First-principles data

ordered AlAs0.75P0.25 (space group P-43m, #215) was studied in PBEsol+D3, where its formation energy from the elements equals -0.47 eV atom⁻¹. Within PET-OMat-S (machine-learned potential), LiTi2S4 (space group Fd-3m, #227) is found to have a formation energy from the elements of -1.37 eV atom⁻¹. Within r2SCAN+rVV10, 3R-NbS2 is found to have a formation energy from the elements of -1.28 eV atom⁻¹. When NbS2 (phase not stated) is measured, the formation enthalpy is -356 kJ/mol (298.15 K). A nanosheet of ordered Sn0.5Ge0.5F2 (space group P21, #4) (layer count 1) was studied in rVV10, where its formation energy from the elements equals -2.27 eV atom⁻¹. Within GGA-PBE, Cs4H4Se3SO16 (space group P1) is found to have a formation energy from the elements of -1.13 eV atom⁻¹. Ru2Rh4CoPtAl8 (space group I4mm, #107) was studied in PET-OMat-S (machine-learned potential), where its formation energy from the elements equals -0.92 eV atom⁻¹. Within AM05, ordered Hf0.5Zr0.5 (space group P-6m2, #187) is found to have a formation energy from the elements of 0.00 eV atom⁻¹. Within MACE-MPA-0 (machine-learned potential), TaW (space group Cmmm) is found to have a formation energy from the elements of -0.07 eV atom⁻¹. Within MACE-MPA-0 (machine-learned potential), a nanosheet of Hf2VSe6 (space group C2/m, #12) (layer count 1) (remark: doubtful: it includes the strain energy of another functional's geometry) is found to have a formation energy from the elements of -1.09 eV atom⁻¹. Within WC, Sc3TaO7 (space group C2221, #20) (remark: doubtful: it includes the strain energy of another functional's geometry) is found to have a formation energy from the elements of -3.55 eV atom⁻¹. Hf2TiCN2 (space group P3m1, #156) was studied in r²SCAN, where its formation energy from the elements equals -1.73 eV atom⁻¹. Sc4AlInN6 (space group C2/m, #12) was studied in SevenNet-0 (machine-learned potential), where its formation energy from the elements equals -1.44 eV atom⁻¹. CdAl2 (space group Immm) was studied in GGA-PBEsol, where its formation energy from the elements equals 0.12 eV atom⁻¹. Y2ScAlGa4N8 (space group C2/m, #12) was studied in r²SCAN (remark: doubtful: it includes the strain energy of another functional's geometry), where its formation energy from the elements equals -0.93 eV atom⁻¹. CsRbO2 (space group Imm2) was studied in TPSS (remark: doubtful: it includes the strain energy of another functional's geometry), where its formation energy from the elements equals -1.01 eV atom⁻¹. Within GGA-PBE, beta-NiAl (remark: doubtful: it includes the strain energy of another functional's geometry) is found to have a formation energy from the elements of -0.63 eV atom⁻¹. Measurements on it find a formation enthalpy of -133 kJ/mol (give or take 0.018, at room temperature, by solution calorimetry). Within r²SCAN, Ti5NbN6 (space group P-3m1, #164) is found to have a formation energy from the elements of -1.84 eV atom⁻¹. InAlSe3 (space group Cc, #9) was studied in GGA-PBEsol, where its formation energy from the elements equals -0.65 eV atom⁻¹. Within PET-OMat-S (machine-learned potential), RuCo3Ni2 (space group P3m1) is found to have a formation energy from the elements of 0.09 eV atom⁻¹. Within PET-MAD-S 1.6 (machine-learned potential), Mg5Al2 (space group C2/m, #12) is found to have a formation energy from the elements of 0.01 eV atom⁻¹. ordered Mg0.375Zn0.625Te (space group Cm, #8) was studied in r2SCAN+D3(BJ)-ATM, where its formation energy from the elements equals -0.71 eV atom⁻¹. Within revPBE, Sc2O3 (space group R-3c) (remark: doubtful: it includes the strain energy of another functional's geometry) is found to have a formation energy from the elements of -3.42 eV atom⁻¹. As measured, Sc2O3 (C-type (bcc), Ia-3) has a formation enthalpy of -1909 kJ/mol (298.15 K). Within LDA, TiW2TaSi4 (space group Pmm2, #25) (remark: doubtful: it includes the strain energy of another functional's geometry) is found to have a formation energy from the elements of -0.27 eV atom⁻¹. Within GGA-PBE, Ca2TiNbO6 (space group P4/mmm, #123) (remark: doubtful: it includes the strain energy of another functional's geometry) is found to have a formation energy from the elements of -2.94 eV atom⁻¹. Within GGA-PBEsol, ordered Zn0.25Cd0.75Te (space group P-43m, #215) is found to have a formation energy from the elements of -0.38 eV atom⁻¹. Within GGA-PBE, ZrNiGe2 (space group Pmn21, #31) is found to have a formation energy from the elements of -0.46 eV atom⁻¹. AlSb was studied in PBEsol+D3 (remark: doubtful: it includes the strain energy of another functional's geometry), where its formation energy from the elements equals -0.10 eV atom⁻¹. As measured, AlSb (F-43m) has a formation enthalpy of -50.2 kJ/mol (zincblende, 300 K). Within SevenNet-0 (machine-learned potential), ordered NbAs0.5P0.5 (space group Imm2, #44) is found to have a formation energy from the elements of -0.78 eV atom⁻¹. Ni2TiO4 (space group Fd-3m, #227) was studied in LDA (remark: doubtful: it includes the strain energy of another functional's geometry), where its formation energy from the elements equals -1.88 eV atom⁻¹. Within rev-vdW-DF2, BaAl2Te4 (space group I422) (remark: doubtful: it includes the strain energy of another functional's geometry) is found to have a formation energy from the elements of -0.90 eV atom⁻¹. Within SevenNet-l3i5 (machine-learned potential), BaSrScTaO6 (space group F-43m, #216) is found to have a formation energy from the elements of -3.18 eV atom⁻¹. Within LDA, a sheet of Sn3ZnO4 (space group Pmm2) (1 layer) (remark: doubtful: it includes the strain energy of another functional's geometry) is found to have a formation energy from the elements of -1.35 eV atom⁻¹.